Comparing methods with experiment: thermal expansion at 300 K

hexagonal ZnS. Calculations give 7.2 10⁻⁶/K with r2SCAN, 6.463 10⁻⁶/K with PBEsol and 8.506 10⁻⁶/K with PET-OMAD-S (machine-learned potential). In the lab it is 6.2 10⁻⁶/K (wurtzite 2H, 298 K, average coefficient).

eta-AuSn4 (Ccce). Calculations give 19.9 10⁻⁶/K with r2SCAN. Measurements give 19.7 10⁻⁶/K (298 K, Bond X-ray diffractometry).

chalcopyrite CdSnAs2. Calculations give 5.2 10⁻⁶/K with r2SCAN+rVV10 and 5.615 10⁻⁶/K with PET-OMAD-S (machine-learned potential). Experiment gives 4.7 10⁻⁶/K (300 K).

epsilon-FeO(OH). Calculations give 9.4 10⁻⁶/K with r2SCAN+rVV10, quasi-harmonic to first order, 9.8 10⁻⁶/K with r2SCAN+rVV10, fully quasi-harmonic and 8.9 10⁻⁶/K with a learned potential, quasi-harmonic to first order, on a structure that the potential relaxed and DFT didn't. Experiment gives 8.7 10⁻⁶/K (give or take 2.3, at 300 K, by x-ray diffraction under pressure) and 8.67 10⁻⁶/K (300 K, synchrotron X-ray diffraction).

zircon-type ScPO4 (I41/amd). Calculations give 5.9 10⁻⁶/K with r2SCAN, 5.4 10⁻⁶/K with PBEsol, quasi-harmonic to first order and 5.381 10⁻⁶/K with PBEsol. Measurements give 5.5 10⁻⁶/K (zircon, 293 to 1473 K, average over axes, high-temperature XRD).

A15 Cr3Si. Calculations give 6.325 10⁻⁶/K with PBEsol and 6.72 10⁻⁶/K with PET-OMAD-S (machine-learned potential). Experiment gives 10.5 10⁻⁶/K (A15).

Cr3B4 (Immm). Calculations give 6 10⁻⁶/K with r2SCAN, quasi-harmonic to first order and 6.1 10⁻⁶/K with r2SCAN. Experiment gives 11.8 10⁻⁶/K (Ta3B4 type).

ullmannite NiSbS. Calculations give 11.09 10⁻⁶/K with PET-OMAD-S (machine-learned potential) and 10.2 10⁻⁶/K with PBEsol. Experiment gives 11.12 10⁻⁶/K (ullmannite, 313 K) and 11.1 10⁻⁶/K (ullmannite, 298 K).

M-YTaO4 (C2/c). Calculations give 7.007 10⁻⁶/K with PBEsol, 7.246 10⁻⁶/K with PET-OMAD-S (machine-learned potential) and 7.9 10⁻⁶/K with r2SCAN. Measurements give 10 10⁻⁶/K (polycrystal, 298 to 1673 K, push-rod dilatometry).

B2 CsI. Calculations give 48.33 10⁻⁶/K with r2SCAN, 38.29 10⁻⁶/K with LDA and 50.59 10⁻⁶/K with PBEsol. Experiment gives 48 10⁻⁶/K (CsCl type, single crystal), 48.6 10⁻⁶/K (300 K) and 50 10⁻⁶/K (cubic, single crystal).

YBCO (Ba2YCu3O7). Calculations give 16.1 10⁻⁶/K with r2SCAN and 14.4 10⁻⁶/K with r2SCAN, quasi-harmonic to first order. In the lab it is 14 10⁻⁶/K and 11.5 10⁻⁶/K (polycrystal, 293 K, no preferred orientation; optimal oxygen content, O7-δ).

BaSn(BO3)2 (R-3). Calculations give 3.2 10⁻⁶/K with r2SCAN, fully quasi-harmonic and 3.2 10⁻⁶/K with r2SCAN, quasi-harmonic to first order. Experiment gives 5.4 10⁻⁶/K (dolomite type, ceramic).

NaGaSi2O6 (C2/c). Calculations give 6.6 10⁻⁶/K with a learned potential, quasi-harmonic to first order, on a structure that the potential relaxed and DFT didn't. Measurements give 7.27 10⁻⁶/K (single crystal, 295 K, single-crystal X-ray diffraction).

spinel CdIn2S4. Calculations give 8.5 10⁻⁶/K with r2SCAN. Experiment gives 8.4 10⁻⁶/K (spinel, 298 K).

fluorite CaF2. Calculations give 18.49 10⁻⁶/K with PBEsol, 18.4 10⁻⁶/K with r2SCAN and 15.84 10⁻⁶/K with LDA. Measurements give 18.7 10⁻⁶/K, 20 10⁻⁶/K (293 K) and 19 10⁻⁶/K (293 K).

arsenopyrite (FeAsS). Calculations give 7.412 10⁻⁶/K with PET-OMAD-S (machine-learned potential), 7.144 10⁻⁶/K with PBEsol and 7.537 10⁻⁶/K with r2SCAN. Experiment gives 10.3 10⁻⁶/K (300 to 673 K, in situ synchrotron X-ray diffraction).